{"compound": "ordered Sn₀.₂₅Si₀.₂₅Ge₀.₅", "space_group": "P6₃mc, no. 186", "system": "+1.6% (0001) biaxial strain", "method": "GGA-PBEsol", "density of states within about 0.2 eV of the Fermi level [states/eV per atom]": 0.042, "energy relative to the unstrained cell [meV/atom]": 5.497, "mean in-plane stress, positive in tension [GPa]": 2.249}
{"compound": "C₃Si₃Sn₂Ti₂", "space_group": "P3m1, no. 156", "system": "keeping the Pb₂Si₃C₃Sn₂ lattice", "method": "DFT-LDA", "density of states within about 0.2 eV of the Fermi level [states/eV per atom]": 0.842, "spin polarisation near the Fermi level [%]": 9.75, "largest spin moment on one atom [μB]": 0.876}
{"compound": "strontium tin lead oxide (Sr₂SnPbO₆)", "space_group": "P4/mmm, no. 123", "system": "pressure: 6 GPa", "method": "GGA-PBE", "remark": "doubtful", "density of states within about 0.2 eV of the Fermi level [states/eV per atom]": 0.015}
{"compound": "MnFe2Co", "space_group": "P2/m", "system": "+2% biaxial strain in the (001) plane", "method": "GGA-PBE", "density of states within about 0.2 eV of the Fermi level [states/eV per atom]": 1.130, "spin polarisation near the Fermi level [%]": 36.34, "largest spin moment on one atom [μB]": 2.343, "energy relative to the unstrained cell [meV/atom]": 7.665, "mean in-plane stress, positive in tension [GPa]": 5.319}
{"compound": "rock-salt gadolinium(III) nitride", "system": "-4.5% (001) biaxial strain", "method": "GGA-PBE", "density of states within about 0.2 eV of the Fermi level [states/eV per atom]": 0.089, "spin polarisation near the Fermi level [%]": 50.97, "largest spin moment on one atom [μB]": 6.933, "experiment": "GdN (Fm-3m): ordered moment = 7 μB (film, 79.4 nm, for Gd, SQUID saturation magnetisation)"}
{"compound": "AgGaOSe", "space_group": "Pm, no. 6", "method": "GGA-PBEsol", "density of states within about 0.2 eV of the Fermi level [states/eV per atom]": 0.186}
{"compound": "Ni2CuZn3", "space_group": "P4/mmm", "system": "-1% biaxial strain in the (110) plane", "method": "GGA-PBEsol", "density of states within about 0.2 eV of the Fermi level [states/eV per atom]": 0.354, "energy relative to the unstrained cell [meV/atom]": 1.919, "mean in-plane stress, positive in tension [GPa]": -2.615}
{"compound": "iron nickel ruthenium silicide (FeNi₂RuSi₄)", "space_group": "Pm, no. 6", "system": "pressure: 6 GPa", "method": "GGA-PBEsol", "density of states within about 0.2 eV of the Fermi level [states/eV per atom]": 0.390}
{"compound": "HfTiC2", "space_group": "Cmmm", "method": "DFT-LDA", "density of states within about 0.2 eV of the Fermi level [states/eV per atom]": 0.249}
{"compound": "Ba₂F₃N₃Ru₂", "space_group": "Fmm2, no. 42", "method": "DFT-LDA", "density of states within about 0.2 eV of the Fermi level [states/eV per atom]": 0.193}
{"compound": "Al5AsSb4", "space_group": "P4/mmm", "method": "LAK", "remark": "doubtful", "density of states within about 0.2 eV of the Fermi level [states/eV per atom]": 0.411}
{"compound": "intermetallic Au₃Cu₃Sn₂", "space_group": "P6̄m2, no. 187", "method": "GGA-PBE", "density of states within about 0.2 eV of the Fermi level [states/eV per atom]": 0.287}
{"compound": "WC-type molybdenum mononitride", "space_group": "P6̄m2, no. 187", "method": "rSCAN", "density of states within about 0.2 eV of the Fermi level [states/eV per atom]": 0.539, "mean Fermi velocity [10⁵ m/s]": 6.362}
{"compound": "CNNbTi", "space_group": "P4/mmm, no. 123", "method": "GGA-PBE", "density of states within about 0.2 eV of the Fermi level [states/eV per atom]": 0.391, "mean Fermi velocity [10⁵ m/s]": 7.053, "Drude plasma energy (mean over directions) [eV]": 7.064, "Drude plasma energy (in the basal plane) [eV]": 6.877, "Drude plasma energy (along c) [eV]": 7.424, "resistivity times mean free path, ρλ (mean over directions) [10⁻¹⁶ Ω m²]": 7.055}
{"compound": "platinum cobalt nickel silicide (PtCoNi₂Si₄)", "space_group": "Pm, no. 6", "method": "vdW-DF2", "density of states within about 0.2 eV of the Fermi level [states/eV per atom]": 0.324}
{"compound": "ordered Hf₀.₂Zr₀.₈N", "space_group": "R3̄m, no. 166", "system": "+2% (0001) biaxial strain", "method": "r²SCAN", "density of states within about 0.2 eV of the Fermi level [states/eV per atom]": 0.327}
{"compound": "θ-tantalum(III) nitride", "space_group": "P6̄m2, no. 187", "method": "rSCAN", "density of states within about 0.2 eV of the Fermi level [states/eV per atom]": 0.029}
{"compound": "hafnium tantalum carbide (HfTa₃C₄)", "space_group": "Pm3̄m, no. 221", "method": "r²SCAN", "remark": "doubtful", "density of states within about 0.2 eV of the Fermi level [states/eV per atom]": 0.268}
{"compound": "BaNbS3", "space_group": "P63/mmc", "method": "GGA-PBEsol", "density of states within about 0.2 eV of the Fermi level [states/eV per atom]": 0.333}
{"compound": "iridium platinum germanide (IrPt₃Ge₄)", "space_group": "Pm, no. 6", "method": "GGA-PBEsol", "density of states within about 0.2 eV of the Fermi level [states/eV per atom]": 0.284}
{"compound": "intermetallic FeCoNi₂", "space_group": "Pmm2, no. 25", "system": "-3% (001) biaxial strain", "method": "GGA-PBE", "density of states within about 0.2 eV of the Fermi level [states/eV per atom]": 0.718, "spin polarisation near the Fermi level [%]": -52.68, "largest spin moment on one atom [μB]": 2.704}
{"compound": "InNiPdSn", "space_group": "P3m1", "system": "on the lattice of AgNiPdSn", "method": "GGA-PBE", "density of states within about 0.2 eV of the Fermi level [states/eV per atom]": 0.608, "mean Fermi velocity [10⁵ m/s]": 4.722}
{"compound": "intermetallic Ti₂RuFe", "space_group": "P4/mmm, no. 123", "method": "r²SCAN", "remark": "doubtful", "density of states within about 0.2 eV of the Fermi level [states/eV per atom]": 0.243}
{"compound": "divanadium nitride (V₂N)", "space_group": "R3̄m, no. 166", "system": "keeping the Mo₂N lattice", "method": "r²SCAN", "density of states within about 0.2 eV of the Fermi level [states/eV per atom]": 0.976, "mean Fermi velocity [10⁵ m/s]": 2.566}